DFT results

Within PET-OMAD-S (machine-learned potential), GeSi<sub>2</sub>N<sub>4</sub> (No. 6) (uniaxially strained by -3% along [010]) is found to have a strain energy per atom of 13.73 meV/atom and a σ (uniaxial, tension positive) of -13.48 GPa.
Within DFT-PBE, ordered FeP<sub>0.5</sub>As<sub>0.5</sub> (No. 187) is found to have an average volume per atom of 13 A^3/atom.
Zn2AsBr (R3m) was studied in DFT (LDA) (remark: doubtful), where its second-order elastic constant C<sub>44</sub> equals 9.33 GPa, its Hill-averaged Poisson ratio equals 0.376, its longitudinal sound velocity v<sub>l</sub> (polycrystalline) equals 3.348 km/s, its transverse wave speed c<sub>T</sub> in a polycrystalline solid equals 1.492 km/s and its elastic-constant Debye temperature T<sub>D</sub> equals 174.9 K.
Within DFT-PBEsol, ordered In<sub>0.5</sub>Ga<sub>1.5</sub>O<sub>3</sub> (No. 8) (uniaxially strained by +1.6% along [001]) is found to have a theoretical minimum direct band gap of 1.589 eV. Experiment gives In0.5Ga1.5O3 (alloy, monoclinic beta-Ga2O3 type (dominant), C2/m) a band gap of 4.55 eV (film).
Within DFT-PBEsol, NaAsSe2 (R-3m) is found to have a bulk modulus B of 45 GPa.
Within DFT-PBE, WP2 (C2/m) is found to have a mean density of states in a window of roughly ±0.2 eV centred on E<sub>F</sub> of 0.310 states/eV per atom.
NiMnBa<sub>2</sub>O<sub>6</sub> (No. 123) (uniaxially strained by +1% along [110]) was studied in DFT-PBE, where its magnetic moment equals 0.4 Bohr magnetons per atom.
Within DFT-PBEsol, ordered In<sub>0.5</sub>Sc<sub>0.5</sub>N (No. 33) (+2.4% strain along [100], no Poisson relaxation) is found to have a mean nearest-neighbor separation of 2.122 Å, a shortest In nearest-neighbour distance of 2.176 Å and a d<sub>max</sub> from In to its first coordination shell of 2.193 Å.
Within DFT-PBEsol, MoP (molybdenum phosphide) (No. 194) is found to have a mean density of states in a window of roughly ±0.2 eV centred on E<sub>F</sub> of 0.425 states/eV per atom.
Within AM05, FeRuTi<sub>2</sub>O<sub>6</sub> (No. 146) is found to have a magnetic moment of 0.4 Bohr magnetons per atom.
YInN2 (Imm2) was studied in DFT-r2SCAN, where its electron effective mass equals 0.08 mₑ.
Within rVV10, PtTaSe<sub>4</sub> (No. 10) (lattice parameters set to TiPtSe<sub>4</sub> values) is found to have a mean density of states in a window of roughly ±0.2 eV centred on E<sub>F</sub> of 0.590 states/eV per atom.
A 2D slab of ordered BiBr<sub>0.5</sub>I<sub>0.5</sub>Cl<sub>2</sub> (ε<sub>biax</sub> = +1.5% in plane) was studied in RPBE (remark: doubtful), where its electron affinity χ equals 4.4 eV.
Al<sub>3</sub>PAs<sub>2</sub> (No. 156) (+2.4% biaxial (0001) strain at constant perpendicular cell length) was studied in DFT-PBEsol, where its strain energy per atom equals 14.06 meV/atom and its average in-plane stress (σ<sub>xx</sub> + σ<sub>yy</sub>)/2 (tensile > 0) equals 4.099 GPa.
Within PBE0@PBE, β-AlGaO<sub>3</sub> (No. 12) is found to have a theoretical bandgap of 5.5 eV. In experiments on AlGaO3 (alloy, R-3c), the band gap is 6.45 eV (film, XPS energy-loss onset).
TaNbSi2 (R-3m) (at 4 GPa) was studied in DFT-r2SCAN, where its a equals 3.604 Å, its c-axis lattice parameter equals 17.62 Å, its ρ equals 8.296 g cm⁻³, its mean nearest-neighbor separation equals 2.545 Å, its shortest Si nearest-neighbour distance equals 2.544 Å and its d<sub>max</sub> from Si to its first coordination shell equals 2.549 Å.
Within DFT-PBEsol, Y<sub>3</sub>LaO<sub>6</sub> (No. 146) (biaxial ε<sub>∥</sub> = +2.4%, (0001) plane) is found to have an average volume per atom of 15 A^3/atom.
Mg3ZnSi2O8 (R-3m) (+0.8% biaxial strain in the (0001) plane) was studied in HSE06@PBE, where its theoretical minimum direct band gap equals 5.298 eV.
Within MACE-MPA-0 (machine-learned potential), HfZr2TiSi4 (Pmm2) (at 3 GPa) is found to have an average volume per atom of 17 A^3/atom.
K<sub>2</sub>O (potassium oxide) (No. 225) was studied in DFT-r2SCAN, where its theoretical minimum direct band gap equals 3.175 eV.
rock salt titanium nitride (biaxial ε<sub>∥</sub> = +3.6%, (001) plane) was studied in SevenNet-l3i5 (machine-learned potential), where its strain energy per atom equals 39.27 meV/atom and its average in-plane stress (σ<sub>xx</sub> + σ<sub>yy</sub>)/2 (tensile > 0) equals 17.53 GPa.
Within DFT-PBEsol, SiO<sub>2</sub> (silica) (No. 46) (uniaxially strained by +1.5% along [100]) is found to have a theoretical bandgap of 5.7 eV. When unstrained SiO2 (amorphous, fused silica) is measured, the band gap is 9.0 eV (298 K).
Zr<sub>2</sub>MgCaP<sub>4</sub> (No. 123) was studied in DFT-PBE, where its frequency of the lowest Γ-point optical mode (negative values denote imaginary frequencies) equals 67.75 cm^-1.
Within PET-OMat-S (machine-learned potential), AgCuNiAl (F-43m) is found to have an E<sub>f</sub> of -0.1 eV atom⁻¹.
Within SevenNet-0 (machine-learned potential), ordered In<sub>0.5</sub>Ga<sub>0.25</sub>Al<sub>0.25</sub>P<sub>0.5</sub>As<sub>0.5</sub> (No. 6) (+3.6% biaxial (010) strain at constant perpendicular cell length) is found to have a strain energy per atom of 25.54 meV/atom and an average in-plane stress (σ<sub>xx</sub> + σ<sub>yy</sub>)/2 (tensile > 0) of 4.178 GPa.
ordered PbHf<sub>0.5</sub>Ti<sub>0.5</sub>O<sub>3</sub> (No. 123) was studied in mBJ (remark: doubtful), where its electron effective mass equals 1.26 mₑ.
zinc blende gallium phosphide was studied in DFT (LDA), where its theoretical minimum direct band gap equals 1.666 eV. When it is measured, the smallest direct gap is 2.8 eV (zincblende, 0 K).
Within DFT-PBEsol, Zn<sub>4</sub>HgAs<sub>3</sub> (No. 123) is found to have a mean density of states in a window of roughly ±0.2 eV centred on E<sub>F</sub> of 0.287 states/eV per atom.
Ge2ZrTiO8 (P2) (-0.75% biaxial strain in the (001) plane) was studied in DFT-r2SCAN, where its average volume per atom equals 12 A^3/atom.
ordered W<sub>0.375</sub>Mo<sub>0.625</sub>N (No. 187) was studied in optB88-vdW, where its mean density of states in a window of roughly ±0.4 eV centred on E<sub>F</sub> equals 0.398 states/eV per atom.
WMoTe4 (P-6m2) was studied in GLLB-SC, where its harmonic mean of the directional hole effective masses equals 0.525 mₑ.
Within DFT-PBE, NbTi<sub>2</sub>VSi<sub>8</sub> (No. 38) is found to have an average volume per atom of 14 A^3/atom.